Within GGA-PBEsol, ordered ZnSi$_{0.25}$Ge$_{0.75}$O$_3$ (Cm) (remark: doubtful: the cell and its end members may not have kept one structure) is found to have a mixing enthalpy with respect to Ibam ZnSiO$_3$ and Ibam ZnGeO$_3$ of 2.897 meV per atom.
Within N12, the (100) Tl$_2$HgGeTe$_4$ surface (I$\bar{4}$2m) (12.5 Å film) (remark: doubtful: it includes the strain energy of another functional's geometry) is found to have a surface energy per unit area of 0.09 J m⁻².
Pd4Se (P-421c) was studied in MS0, where its DOS within ~0.4 eV of E$_F$ equals 0.536 states/eV per atom.
Ga$_6$PAs$_5$ (C2) was studied in MS0, where its conduction-band effective mass equals 0.06 m_e.
A substitutional Sn impurity at the Ni site in ilmenite-type NiTiO$_3$ (25% Sn) was studied in EV93 (remark: not the ground state), where its net spin magnetic moment per cell equals 5.997 Bohr magnetons and its maximum atom-resolved spin moment equals 1.584 Bohr magnetons.
SrAl2Ge2O8 (P-3) was studied in HSE, where its calculated E$_g$ (direct) equals 5.861 eV.
the (110) Ba$_3$Cu$_2$Si$_4$ surface (C2/m) (7.7 Å film) was studied in r²SCAN, where its surface energy per unit area equals 0.73 J m⁻².
Within HSE, the (11$\bar{2}$0) NiCu$_5$ surface (P$\bar{3}$m1) (5.0 Å film) is found to have a calculated band-gap energy of 0.00 eV.
Within HSEsol, Sr$_2$ZnSeO$_6$ (Fm$\bar{3}$m) is found to have a volume per atom of 11.3 A^3/atom.
An isolated sheet of VSn$_4$Se$_{10}$ (C2/m) (1 layer) was studied in r²SCAN+D3(BJ), where its cleaving energy equals 0.32 J m⁻².
ordered RuGe$_{0.5}$Si$_{0.5}$ (P2$_1$) was studied in TPSS, where its calculated E$_g$ (direct) equals 0.302 eV. Experiment gives RuGe0.5Si0.5 (alloy, P213) a band gap of 0.2 eV (electrical transport).
Within GGA-PBEsol, Ca8BiAs3O2 (Amm2) is found to have an enthalpy of formation of -1.71 eV atom⁻¹.